formula & space group & case & expt. & functional & result \\
\hline
Rb$_{2}$Sc$_{2}$Bi$_{2}$S & I4/mmm & in the Cs$_{2}$Sc$_{2}$Bi$_{2}$S lattice & - & r2SCAN+rVV10 & mean NN distance 2.948 angstrom; average of the 5 shortest interatomic distances from the Rb site 3.714 angstrom \\
In$_{2}$Hf$_{3}$N$_{4}$ & P$\bar{3}$m1 & - & - & PET-OMat-S (machine-learned potential) & bulk elastic modulus 135 GPa \\
CaIn$_{2}$O$_{4}$ & I4/mmm & - & - & r2SCAN+D3(BJ) & V/N 13.0 Å^3/atom \\
CoAgCu$_{3}$ & R3m & (0001) in-plane biaxial strain of -1% & - & r2SCAN & net spin moment 0.36 μB per atom \\
V$_{5}$C$_{4}$N & R$\bar{3}$m & - & - & PET-OMat-S (machine-learned potential) & heat of formation -0.59 eV atom⁻¹ \\
ZnCrSi$_{4}$O$_{10}$ & P4/ncc & - & - & HSE06 & maximum spin magnetic moment on a single atom 3.327 μ_B \\
ordered CaSn$_{2}$Se$_{1.5}$S$_{1.5}$ & P2/m & - & - & PBEsol & V/N 25.1 Å^3/atom \\
Cu4AlInS6 & Cm & - & - & HSE06 & V/N 19.2 Å^3/atom \\
Zn$_{3}$CuSe$_{4}$ & P$\bar{4}$3m & - & - & r2SCAN & modulus of rigidity (Hill average) 21.55 GPa; polycrystalline Young's modulus (Hill) 58.38 GPa; C$_{11}$ 83.50 GPa; C$_{12}$ 58.73 GPa; C$_{44}$ 31.21 GPa; polycrystalline Poisson's ratio ν (Hill average) 0.355 \\
HfPtS3Te & P3m1 & +3% uniaxial strain along [0001] & - & MN15-L & median optical transition energy 3.271 eV \\
ordered Sc$_{4}$CNSe$_{1.5}$S$_{0.5}$ & C2/m & ε$_{biax}$ = -4.5% in the (001) plane, all other strains zero & - & r2SCAN & density of states N(E) averaged over approximately E$_{F}$ ± 0.4 eV 0.239 states/eV per atom; ΔE vs. the undeformed cell 71.81 meV per atom; mean biaxial stress (tension positive) -17.77 GPa \\
Ta2NbSiC4 & P3m1 & - & - & MS-B86bl & density of states N(E) averaged over approximately E$_{F}$ ± 0.2 eV 0.464 states/eV per atom \\
Ag2Al & Cmcm & - & - & PET-OMAD-S (machine-learned potential) & heat of formation -0.12 eV atom⁻¹ \\
Ba$_{2}$IrAuCd$_{4}$ & Amm2 & - & - & SevenNet-l3i5 (machine-learned potential) & heat of formation -0.35 eV atom⁻¹ \\
Ba4As2S & Fd-3m & - & - & PET-OMAD-S (machine-learned potential) & bulk elastic modulus 28 GPa \\
C$_{18}$H$_{10}$Cl$_{2}$N$_{2}$O$_{4}$ & P2$_{1}$/c & external pressure of 3 GPa & C18H10Cl2N2O4 (P21/c) at ambient pressure: volume 10.73 Å³/atom (305 K, diffraction) & r2SCAN+rVV10 & V/N 8.8 Å^3/atom \\